First-principles data

Calculations on Ge2HgS2Te [P-3m1] (under 4.5 GPa) with r2SCAN meta-GGA yield a D(E) averaged from about 0.2 eV below to about 0.2 eV above EF of 0.177 states/eV per atom.
Calculations on Ta3NbW2Cu2 [Pmm2] with r2SCAN meta-GGA yield a D(E) averaged from about 0.2 eV below to about 0.2 eV above EF of 0.843 states/eV per atom.
Calculations on Ni3PtAu2Cu9 [Cm] with vdW-DF-C09 (remark: doubtful: the smearing may have much effect on the result) yield a net magnetization of 0.02 μB/atom.
Calculations on Zr2IrCo3Si4 [P-4m2] with PET-OMat-S (machine-learned potential) yield a V/N of 14.1 A^3/atom.
Calculations on K4Au4SnGe [C2] (fixed K4Au4SnPb cell) with r2SCAN meta-GGA yield a D(E) averaged from about 0.2 eV below to about 0.2 eV above EF of 0.241 states/eV per atom.
With PET-OMAD-S+D3(BJ) (machine-learned potential), we obtain for wolframite-type magnesium tungsten oxide (uniaxial [010] strain of -1.5%) a V/N of 10.7 A^3/atom. In experiments on unstrained MgWO4 (P2/c), the volume is 10.98 Å³/atom (diffraction).
With HSE06 hybrid DFT, we obtain for MgVO3 [R-3] (AFM, alternating (10-10) planes) a net magnetization of 0.00 μB/atom.
With HSE06+D3, we obtain for C2P2O6S2 [C2/c] (under 6 GPa) a V/N of 12.5 A^3/atom.
With MACE-MPA-0 (machine-learned potential), we obtain for MoSnSSe3 [Cm] (remark: doubtful: it includes the strain energy of another functional's geometry) an E_f of -0.32 eV atom⁻¹.
With SevenNet-0 (machine-learned potential), we obtain for Ti5Pb3 [P63/mcm] a V/N of 20.3 A^3/atom.
Calculations on lithium hexafluorostannate [P-31m] (fixed Li2PbF6 cell) with DFT (PBEsol) yield an average nearest-neighbor distance ⟨dNN⟩ of 2.016 angstrom and an average nearest-neighbor distance at the 6-coordinate Sn site of 2.003 angstrom.
Calculations on Cd2Hg2S3Se [Pm] with rSCAN yield a conduction-band effective mass of 0.05 m_e.
Calculations on MnFePtCo [Imm2] (-3.6% uniaxial deformation along [100], cell otherwise fixed) with HSE12s (remark: doubtful: it relaxed to a cell whose proportions differ from the given one's by over 8%) yield a D(E) averaged from about 0.4 eV below to about 0.4 eV above EF of 0.329 states/eV per atom, a maximum spin magnetic moment on a single atom of 4.441 Bohr magnetons, an energy difference ΔE with respect to the unstrained lattice of 16.80 meV per atom and a uniaxial stress (tension positive) of -4.676 GPa.
Calculations on KIrTe2 [R-3m] with HSE06 hybrid DFT yield an E_f of -0.71 eV atom⁻¹.
With HSE06 hybrid DFT, we obtain for Ti4Si3O [Cmmm] (remark: without LO-TO splitting) an ω_max(Γ) of 512 cm-1.
Calculations on Os3Al [Fm-3m] with DFT (PBEsol) yield a D(E) averaged from about 0.2 eV below to about 0.2 eV above EF of 1.052 states/eV per atom and an average vF of 2.573 10⁵ m/s.
With DFT (PBEsol), we obtain for Mg7MnO8 [P4/mmm] an E_f of -2.61 eV atom⁻¹.
With MACE-MPA-0 (machine-learned potential), we obtain for Au4Li4Ge [I4/mmm] (remark: without LO-TO splitting) an ω_max(Γ) of 352 cm-1.
With DFT (PBEsol), we obtain for Mg4Sn2STe5 [P3m1] (remark: without LO-TO splitting) an ω_max(Γ) of 269 cm-1.
Calculations on Ti2PtAl3 [P63/mmc] (under biaxial strain of +2% in the (0001) plane) with PBEsol+SOC yield a D(E) averaged from about 0.4 eV below to about 0.4 eV above EF of 0.945 states/eV per atom, a maximum spin magnetic moment on a single atom of 0.296 Bohr magnetons and a largest magnitude of the atomic orbital moment μL of 0.007 Bohr magnetons.
With rSCAN, we obtain for Ca3STe2 [P-3m1] a theoretical band gap Eg of 1.78 eV.
With evGW@r2SCAN, we obtain for In2HfSiO7 [Cm] (+1.6% uniaxial deformation along [001], cell otherwise fixed) a theoretical minimum direct band gap of 5.442 eV.
With DFT-LDA, we obtain for AlB2-type chromium diboride [P6/mmm] a net magnetization of 0.00 μB/atom.
With PBEsol+DMFT, we obtain for tetragonal rutile vanadium dioxide a largest lasting magnetic moment of any d shell in the paramagnetic regime of 0.657 Bohr magnetons, a maximum equal-time d-shell moment of 1.574 Bohr magnetons and a QP mass enhancement of 2.038.